Calculated properties

AgMgBi (space group C2/m, no. 12) | DFT-PBEsol | DOS within ~0.2 eV of E_F 0.177 states/eV per atom
NiSn (space group P63/mmc) | DFT-PBEsol | DOS within ~0.2 eV of E_F 0.512 states/eV per atom | mean Fermi speed 7.110 10⁵ m/s
Cr7Ge (space group Pm-3, no. 200), (001) in-plane biaxial strain of +1% | DFT-HSE06 | DOS within ~0.2 eV of E_F 0.444 states/eV per atom | strain energy 4.267 meV atom⁻¹ | mean in-plane normal stress in the tension-positive convention 5.926 GPa
Ga4AlAs2Bi3 (space group Imm2, no. 44), lattice parameters set to Ga4AlAs2Sb3 values | TASK | DOS within ~0.2 eV of E_F 0.007 states/eV per atom
Sr3Fe2O5 (space group Immm, no. 71), at p = 6 GPa | DFT-r2SCAN | DOS within ~0.2 eV of E_F 0.225 states/eV per atom | DOS spin polarization near E_F -69.98 % | maximum local spin moment 3.202 Bohr magnetons; vs experiment: Sr3Fe2O5 (Immm) at ambient pressure: ordered moment 2.76 μB (for Fe, 1.4 K, neutron powder diffraction)
Pt2Mo-type VNi2 (space group Immm), +3% uniaxial strain along [001], other dimensions held | vdW-DF3-opt2 | DOS within ~0.2 eV of E_F 0.873 states/eV per atom | mean Fermi speed 3.430 10⁵ m/s | strain energy 11.00 meV atom⁻¹ | uniaxial stress (+ tensile, − compressive) 10.49 GPa
LaYPt2 (space group Amm2, no. 38), (001) in-plane biaxial strain of +1.6% | HISS | DOS within ~0.2 eV of E_F 0.520 states/eV per atom | mean Fermi speed 5.620 10⁵ m/s | strain energy 4.889 meV atom⁻¹ | mean in-plane normal stress in the tension-positive convention 1.982 GPa
Ta2Pd (space group P4/nmm, no. 129), +2.25% shear, axes [001] and [100] | rev-vdW-DF2 | DOS within ~0.2 eV of E_F 0.811 states/eV per atom
YMn2GeSi (space group I4mm, no. 107) | PBEsol+U | DOS within ~0.2 eV of E_F 0.569 states/eV per atom | DOS spin polarization near E_F -17.36 % | maximum local spin moment 1.885 Bohr magnetons
NiAu2Zn (space group P4/mmm, no. 123) | DFT (LDA) | DOS within ~0.2 eV of E_F 0.270 states/eV per atom | mean Fermi speed 5.330 10⁵ m/s
BaSr2AlO (space group P4/mmm, no. 123), lattice parameters set to BaSr2InO values | DFT-r2SCAN | DOS within ~0.2 eV of E_F 0.842 states/eV per atom | direction-averaged Drude plasma frequency 2.764 eV | ab-plane unscreened plasma frequency 2.889 eV | c-axis Drude plasma frequency 2.493 eV | bulk resistivity × MFP, directional mean 22.77 10⁻¹⁶ Ω m² | resistivity–mean free path product in the basal plane 20.35 10⁻¹⁶ Ω m²
HfCo5 (space group Cmmm) | PBEsol+SOC | DOS within ~0.2 eV of E_F 0.926 states/eV per atom | maximum local spin moment 1.383 Bohr magnetons | max. abs. orbital moment on a single atom 0.064 Bohr magnetons
WTiN (space group P2/m, no. 10), lattice parameters set to WMoN values | DFT-HSE06 | DOS within ~0.2 eV of E_F 0.441 states/eV per atom
In2Al3N4Sb (space group R3m, no. 160) | LAK | DOS within ~0.2 eV of E_F 0.101 states/eV per atom
CaZnLaAg (space group P4mm) | r2SCAN+SOC | DOS within ~0.2 eV of E_F 0.781 states/eV per atom
VIr2Zn (space group P4/mmm, no. 123), (001) in-plane biaxial strain of +1% | AM05 | DOS within ~0.2 eV of E_F 0.753 states/eV per atom | mean Fermi speed 4.971 10⁵ m/s | strain energy 2.062 meV atom⁻¹ | mean in-plane normal stress in the tension-positive convention 2.578 GPa
TaCuSn (space group P63/mmc, no. 194) | MS2 | DOS within ~0.2 eV of E_F 0.822 states/eV per atom
Mo5Nb3 (space group P4/mmm, no. 123), lattice parameters set to Ta5Nb3 values | r2SCAN+D3(BJ)-ATM | DOS within ~0.2 eV of E_F 0.527 states/eV per atom
Mo7Al (space group Cmmm) | DFT-r2SCAN | DOS within ~0.2 eV of E_F 0.725 states/eV per atom
ScAgZn2 (space group Fm-3m, no. 225) | DFT-r2SCAN | DOS within ~0.2 eV of E_F 0.352 states/eV per atom | mean Fermi speed 6.239 10⁵ m/s
TaZr2Se6 (space group P-3m1, no. 164) | r2SCAN+rVV10 | DOS within ~0.2 eV of E_F 0.318 states/eV per atom
Lu2N (space group R-3m), on the lattice of Sc2N | DFT-PBEsol | DOS within ~0.2 eV of E_F 0.567 states/eV per atom | mean Fermi speed 4.035 10⁵ m/s | direction-averaged Drude plasma frequency 4.431 eV | ab-plane unscreened plasma frequency 4.951 eV | c-axis Drude plasma frequency 3.144 eV | bulk resistivity × MFP, directional mean 12.21 10⁻¹⁶ Ω m²
Zr2Co2Cu (space group Immm, no. 71) | vdW-DF3-opt2 | DOS within ~0.2 eV of E_F 0.920 states/eV per atom
YAu2Si2 (space group I4/mmm, no. 139), lattice parameters set to YCu2Si2 values | HISS | DOS within ~0.2 eV of E_F 0.144 states/eV per atom